First-principles data

r2SCAN predicts that AuLa₃Ni [C2/m] has a magnetic moment per atom of 0.12 μB per atom.
r²SCAN+rVV10 gives K3CaCe2S6 [C2/m] a magnetic moment per atom of 0.00 μB per atom.
r²SCAN+rVV10 predicts that ordered ZrBr₁.₅Cl₁.₅ [P6̄2m] has an electron density-of-states effective mass of 4.6 m_e, a conduction band effective density of states N_c at 300 K of 2.5e+20 cm⁻³, a ΔE to next CB of 0.10 eV, an effective hole mass of 0.26 m_e, a DOS effective mass m*_DOS (holes) of 4.2 m_e and a hole effective density of states (Nv) at 300 K of 2.2e+20 cm⁻³.
r2SCAN gives AuLa₂Rh₃Sb₄ [P4̄m2] a mean net atomic charge of La from Bader analysis of 1.60 e, a mean net atomic charge of Rh from Bader analysis of -0.85 e, a mean net atomic charge of Au from Bader analysis of -0.77 e and a mean net atomic charge of Sb from Bader analysis of 0.03 e.
r²SCAN+U predicts that Ba₂F₆Mn [P3̄m1] has a Mn quadrupolar coupling magnitude of 22.6 MHz, a highest zero-field quadrupole resonance frequency of the Mn nuclei of 6.79 MHz, a V_zz at the F nucleus of 2.54 ×10²¹ V/m² and a η_Q(F) of 0.87.
r2SCAN predicts that ordered RbMg₀.₅Hg₀.₅F₃ [Fm3̄m] has an incompressibility of 68 GPa.
r2SCAN gives VMo2B4 [Immm] an imaginary part of the dielectric constant due to interband transitions at 0.5 eV of 131, an imaginary part of the dielectric constant due to interband transitions at 0.75 eV of 66, an imaginary part of the dielectric constant due to interband transitions at 1 eV of 46, an imaginary part of the dielectric constant due to interband transitions at 1.25 eV of 38, an imaginary part of the dielectric constant due to interband transitions at 1.5 eV of 30 and an imaginary part of the dielectric constant due to interband transitions at 2 eV of 17.
r²SCAN+rVV10 gives AgAlLa₂Se₅ [Cmc2₁] a convex hull distance ΔE_hull of 32 meV per atom, a crystal binding energy relative to isolated atoms of 4.81 eV/atom and a ρ of 6.04 g/cm³.
r²SCAN+rVV10 gives CsEuBi [P4/nmm] a Pugh's ductility index (B/G) of 2.40, a P-wave velocity V_P of 2.09 km s⁻¹, a shear wave velocity of 1.08 km s⁻¹, an average sound velocity of 1.21 km s⁻¹, a θ_D of 100 K and a κ_min of 0.18 W/m·K.
r²SCAN+rVV10 gives C₁₀H₈F₆N₈O [Cc] an effective mass of electrons along the crystallographic a axis of 3.8 m_e.
r2SCAN predicts that silicon clathrate IV has a rigidity modulus of 49.3 GPa, an E of 122 GPa, a negative ratio of transverse to axial strain of 0.24, a ρ of 2.01 g/cm³, a bulk modulus −V(∂P/∂V) of 78.7 GPa and an elastic anisotropy index Aᵁ of 0.01. In the lab, Si (Fd-3m) shows a shear modulus of 65 GPa (single crystal, approximate), a Poisson's ratio of 0.28 (298 K), a density of 2.3 g/cm³ (bulk) and a bulk modulus of 97.9 GPa (diamond anvil XRD). In the lab, Si (phase not stated) shows a Young's modulus of 165 GPa (melt-infiltrated phase in composite matrix, nanoindentation).
r2SCAN gives Ni7Pd5 [C2/m] a μ_0M_s of 0.57 T and a spin polarization at E_F of -72 %.
HSE06 gives scheelite scandium vanadate a theoretical band-gap energy of 3.98 eV. Measurements on ScVO4 (I41/amd) find an optical gap of 3.49 eV (77 K, lowest band of the luminescence excitation spectrum).
r²SCAN+U predicts that Tutton salt Rb₂Co(SO₄)₂·6H₂O has a site-averaged Co spin moment (incl. induced contributions) of 3 Bohr magnetons.
r2SCAN gives IrPdTa [Cmcm] a distance between nearest palladium atoms of 2.71 Å and a minimum tantalum–iridium bond distance d_min of 2.72 Å.
r²SCAN+U gives Tb2Cu(SO4)2(TeO3)2 [P-1] (remark: 4f levels left out) a theoretical band-gap energy of 2.70 eV.
r2SCAN predicts that AgMnSe₂ [P3m1] has a μ_0M_s of 0.54 T and a spin polarization at E_F of 100 %.
r²SCAN+U gives AgCoF₆K₂ [P1̄] a mean net atomic charge of K from Bader analysis of 0.90 e, a mean net atomic charge of Ag from Bader analysis of 0.85 e, a mean net atomic charge of Co from Bader analysis of 1.93 e and a mean net atomic charge of F from Bader analysis of -0.77 e.
r²SCAN+rVV10 predicts that I₂PdTe [P1̄] has a V_zz at the Te nucleus of 43.5 ×10²¹ V/m² and a η_Q(Te) of 0.52.
r2SCAN gives Fe₂Ga₅Zr₄ [P2/m] a n(Zr 4d) per atom summed over filled states of 3.1, an occupied Zr 4d band centre relative to E_F of -2.08 eV, a n(Fe 3d) per atom summed over filled states of 6.8, an occupied Fe 3d band centre relative to E_F of -2.31 eV, a n(Ga 4s) per atom summed over filled states of 1.1 and an occupied Ga 4s band centre relative to E_F of -6.55 eV.
r2SCAN gives Au₂CuMg₈ [C2/m] a spectral width of the indefinite-permittivity range of 0.00 eV and a mean imaginary part of the interband dielectric function from 800 to 2500 nm of 44.
HSE06 predicts that C32H30Cl2N6Pd [C2] has a theoretical min. direct gap of 4.42 eV and a theoretical fundamental gap including spin–orbit effects of 4.36 eV.
r2SCAN predicts that Ca₂Ni₃RuSi₄ [P4̄m2] has an average Bader volume per Ca atom of 12.3 Å^3, an average Bader volume per Ni atom of 15.4 Å^3, an average Bader volume per Ru atom of 20.4 Å^3 and an average Bader volume per Si atom of 15.4 Å^3.
r²SCAN+rVV10 gives TlPuSiS4 [P-1] a minimum silicon–sulfur bond distance d_min of 2.10 Å, a minimum plutonium–sulfur bond distance d_min of 2.82 Å and a minimum thallium–sulfur bond distance d_min of 3.21 Å.